[r2SCAN+rVV10] ZrTiAs2 [P6_3mc, #186]: density of states within about 0.4 eV of the Fermi energy = 0.439 states/eV per atom
[PBEsol] Rh2Co5(11-20) slab [R-3m, #166], d_slab = 3.8 Å: work function φ = 4.48 eV
[SCAN+rVV10] Sr3Cu2Zn2As4 [P-3m1, #164], neutral Cu_As (3-fold site), 33 atoms per supercell: density of states within about 0.4 eV of the Fermi energy = 0.184 states/eV per atom
[HSE06] CsVN2 [Fd-3m], neutral Cs interstitial, 32-atom cell: computed widest DOS gap near the Fermi level EF = 1.096 eV, computed HOMO-LUMO gap = 0.000 eV
[HISS] HfZrZn4 [F-43m, #216]: density of states within about 0.4 eV of the Fermi energy = 0.816 states/eV per atom
[r2SCAN] Mg4IrCu [P4/mmm, #123], neutral Mg_Cu, 24 atoms per supercell: average displacement of first-nearest-neighbor atoms away from the defect site = 0.123 Å, maximum host-atom displacement Δr_max = 0.123 Å
[HSE06] CoNi6Ge4 [P3m1], neutral Ge vacancy (next to 8 Ni), 33-atom cell: density of states within about 0.4 eV of the Fermi energy = 0.374 states/eV per atom
[r2SCAN] BaPdSe2 [Cmcm, #63]: Hill-averaged shear modulus GH = 17.69 GPa, E_VRH = 46.12 GPa, Poisson's ratio (Hill) = 0.304, longitudinal wave velocity of the polycrystalline aggregate = 3.290 km s⁻¹, isotropic aggregate VS = 1.747 km s⁻¹, Debye temperature from elastic constants = 189.7 K
[HSE03] Ir3Pt(11-20) slab [R-3m, #166], d_slab = 8.2 Å: computed band-gap energy = 0.00 eV
[TM] Ba2Cu3BiO6 [P4/mmm], (101) surface, 11.0 Å film: density of states within about 0.2 eV of the Fermi energy = 0.413 states/eV per atom
[PBEsol] lanthanum lutetium oxide [Pnma, #62], P_O (4-fold site), 1 out of 24: net spin magnetization integrated over the cell = 1 μ_B, largest atomic spin magnetic moment = 0.429 μ_B
[HSE06] Cd7HgS6Te2 [P3m1, #156]: computed widest DOS gap near the Fermi level EF = 0.225 eV, computed HOMO-LUMO gap = 0.225 eV
[r2SCAN] V11Ir [C2/m, #12], neutral Va_V (site 1 of 5), 24 atoms per supercell: average displacement of first-nearest-neighbor atoms away from the defect site = -0.097 Å, maximum host-atom displacement Δr_max = 0.104 Å
[MEAM (force field)] FePd3 [I4/mmm, #139]: bulk elastic modulus = 175 GPa [observed: FePd3 (atomically ordered cubic (Cu3Au type), Pm-3m): bulk modulus 188 GPa (single crystal, high-pressure single-crystal neutron diffraction)]
[r2SCAN] Ba2Nb5O9 [P4/mmm, #123], Cl_O (site 1 of 4), 1 out of 18: density of states within about 0.4 eV of the Fermi energy = 0.216 states/eV per atom
[HSE06+D3] TaOI2 [C2/m, #12], atomically thin sheet, thickness of 2 layers (remark: doubtful): hole effective mass (harmonic mean over directions) = 0.965 mₑ
[PBEsol] Pt3Ni(11-20) slab [R-3m, #166], d_slab = 5.4 Å: work function φ = 5.34 eV
[PBEsol] La2Pt3NiIn2 [P3m1], neutral In vacancy (next to 6 Pt), 32-atom cell, from the pure elements: defect formation enthalpy ΔHf = 2.13 eV
[AM05] GaAl3P2As2 [R3m, #160], neutral Cu_i, 32-atom supercell, referenced to the pure elements (remark: doubtful: it includes the strain energy of another functional's geometry): defect formation enthalpy ΔHf = 1.72 eV
[r2SCAN] MoPtPdNi [P4mm, #99]: volume = 14.0 Å³/atom
[vdW-DF] MnPd6In [P4/mmm]: density of states within about 0.4 eV of the Fermi energy = 0.796 states/eV per atom, spin polarization around the Fermi energy = 0.87 %, largest atomic spin magnetic moment = 4.021 μ_B
[DSH] Zn6STe5 [Pm, #6]: computed widest DOS gap near the Fermi level EF = 2.060 eV, computed HOMO-LUMO gap = 2.060 eV
[vdW-DF-cx] CoTi2Ge2(100) slab [P4/mbm, #127], d_slab = 12.1 Å: computed band-gap energy = 0.00 eV
[PBEsol+DMFT] NiPt [P3m1, #156]: largest persistent d-electron local moment in the paramagnet = 0.479 μ_B, largest unscreened (instantaneous) d-shell local moment = 1.064 μ_B, mass enhancement m*/m = 2.082
[rev-vdW-DF2] CdSnSeTe [R3m, #160], atomically thin sheet, thickness of 2 layers: density of states within about 0.2 eV of the Fermi energy = 0.155 states/eV per atom
[LDA] Y2Al3Si2(001) slab [C2/m, #12], d_slab = 6.4 Å: density of states within about 0.2 eV of the Fermi energy = 0.353 states/eV per atom
[PBEsol] Cs2BeO2 [C2/m, #12], neutral v_O (next to 2 Be), 30-atom supercell, referenced to the pure elements: defect formation enthalpy ΔHf = 5.80 eV
[EAM (force field)] TaW2Mo2 [R-3m]: second-order elastic constant C44 = 122.7 GPa, Poisson's ratio (Hill) = 0.298, longitudinal wave velocity of the polycrystalline aggregate = 5.312 km s⁻¹, isotropic aggregate VS = 2.850 km s⁻¹, Debye temperature from elastic constants = 374.6 K
[PBEsol+DMFT] W3VS7Se [Pm, #6], neutral Va_S (site 4 of 7), 24 atoms per supercell: largest persistent d-electron local moment in the paramagnet = 0.271 μ_B, largest unscreened (instantaneous) d-shell local moment = 1.802 μ_B
[rev-vdW-DF2] Au6AgSn [P-6m2], neutral Ag-on-Au antisite (site 2 of 2), 24-atom cell, from the pure elements (remark: doubtful: it includes the strain energy of another functional's geometry): defect formation enthalpy ΔHf = -0.11 eV
[r2SCAN+SOC] CdHgZnSe3 [Cm, #8] (remark: doubtful: it includes the strain energy of another functional's geometry): formation energy per atom = -0.62 eV atom⁻¹
[PBEsol] V5MnFe4(101) slab [P4/mmm, #123], d_slab = 11.1 Å: work function φ = 4.27 eV